Simulation summary

## In3P2Sb (No. 119), at 3 GPa
WC results
remark: doubtful: the gap is so narrow that the bands may be crossed or inverted
calculated smallest valence-to-conduction band gap at the same k-point: 0.062 eV

## ordered PbS0.5Se0.5 (No. 123), +2.4% biaxial strain in the (110) plane
HSE06 hybrid DFT results
calculated smallest valence-to-conduction band gap at the same k-point: 0.638 eV
measured: unstrained PbS0.5Se0.5 (alloy, Fm-3m): band gap = 0.33 eV (300 K)

## SnSi5 (I-4m2)
r2SCAN meta-GGA results
calculated smallest valence-to-conduction band gap at the same k-point: 0.480 eV

## Ga2AlP3 (No. 156), -2% uniaxial strain along [0001]
GW (G₀W₀@PBE) results
calculated smallest valence-to-conduction band gap at the same k-point: 2.490 eV

## rhombohedral LiNbO3 (No. 161), -3% uniaxial strain along [1-100]
GW (G₀W₀@PBEsol) results
calculated smallest valence-to-conduction band gap at the same k-point: 5.169 eV
measured: unstrained LiNbO3 (R3c): smallest direct gap = 3.8 eV (single crystal, optical absorption)

## Ga3AlP3As (No. 8), +3% biaxial strain in the (010) plane
DFT (PBE) results
calculated smallest valence-to-conduction band gap at the same k-point: 0.786 eV

## HfSnS4 (No. 164), -0.8% biaxial strain in the (0001) plane
HSE06@PBE results
calculated smallest valence-to-conduction band gap at the same k-point: 2.473 eV

## Mg3S2Se (No. 156), at 3 GPa
DFT (PBE) results
calculated smallest valence-to-conduction band gap at the same k-point: 2.957 eV

## GeSn5N8 (F-43m), +3% uniaxial strain along [001], other dimensions held
r2SCAN meta-GGA results
calculated smallest valence-to-conduction band gap at the same k-point: 0.457 eV

## GeSi2N4 (No. 122)
r2SCAN0 results
calculated smallest valence-to-conduction band gap at the same k-point: 5.779 eV

## BeCd2ZnSe4 (Pmm2)
HSE06@PBE results
calculated smallest valence-to-conduction band gap at the same k-point: 2.093 eV

## Rb2TlBiCl6 (No. 225)
DFT (PBEsol) results
calculated smallest valence-to-conduction band gap at the same k-point: 1.732 eV

## ScGeBi3Se7 (No. 156), +5.4% shear strain between [0001] and [11-20]
SCAN results
calculated smallest valence-to-conduction band gap at the same k-point: 0.789 eV

## ordered Ge1.5Si1.5N4 (No. 6), +1.5% uniaxial strain along [100], other dimensions held
HSE06@PBE results
calculated smallest valence-to-conduction band gap at the same k-point: 4.727 eV

## CsKClI (No. 160)
HSE06@PBE results
calculated smallest valence-to-conduction band gap at the same k-point: 4.710 eV

## wurtzite MgTe (No. 186), at 4 GPa
GW (G₀W₀@PBE) results
calculated smallest valence-to-conduction band gap at the same k-point: 4.187 eV
measured: MgTe (β, wurtzite, P63mc) at ambient pressure: band gap = 3.49 eV (direct)